{"compound": "intermetallic Ni3Pb4", "space_group": "R-3m, #166", "method": "r2SCAN", "density [g/cm³]": 11.59, "mean distance to the nearest neighbour [Å]": 2.627, "lattice constant a [Å]": 4.240, "lattice constant c [Å]": 27.74, "mean distance from the Pb site to its first shell of neighbours [Å]": 2.863}
{"compound": "MgBe3S3Se", "space_group": "Pmm2", "method": "mBEEF", "hole mass (harmonic mean over directions) [m_e]": 0.671}
{"compound": "silver gold tin oxide AgAuSnO2", "space_group": "C2/c, #15", "method": "LDA", "remark": "doubtful: it relaxed to a cell whose proportions differ from the given one's by over 8%", "formation energy [eV per atom]": -0.76}
{"compound": "Nb3CN2", "space_group": "Immm, #71", "method": "r2SCAN", "density of states within about 0.2 eV of the Fermi level [states/eV per atom]": 0.344}
{"compound": "intermetallic V3W5", "space_group": "Im-3m, #229", "system": "uniaxial [111] strain of -2.4%", "method": "MACE-MPA-0 (machine-learned potential)", "energy relative to the unstrained cell [meV/atom]": 6.351, "uniaxial stress, positive in tension [GPa]": -5.795}
{"compound": "tantalum oxide Ta2O5", "space_group": "C2/m, #12", "system": "(010) in-plane biaxial strain of -0.75%", "method": "r2SCAN", "remark": "doubtful: it relaxed to a cell whose proportions differ from the given one's by over 8%", "volume [Å³ per atom]": 17.3, "experiment": "unstrained Ta2O5 (Pmmm): volume = 12.73 Å³/atom (diffraction)"}
{"compound": "D019 Ti3Sn", "space_group": "P63/mmc, #194", "system": "(0001) in-plane biaxial strain of +2%, no out-of-plane cell relaxation", "method": "r2SCAN", "mean distance to the nearest neighbour [Å]": 2.935, "shortest distance from Ti to its first shell of neighbours [Å]": 2.927, "longest distance from Ti to its first shell of neighbours [Å]": 3.051}
{"compound": "epsilon-TaN", "space_group": "P-62m, #189", "system": "uniaxial [1-100] strain of +3%", "method": "PBEsol", "remark": "doubtful: the average over energy may be far from the value at the Fermi level itself, and can even change the other way", "density of states within about 0.2 eV of the Fermi level [states/eV per atom]": 0.107}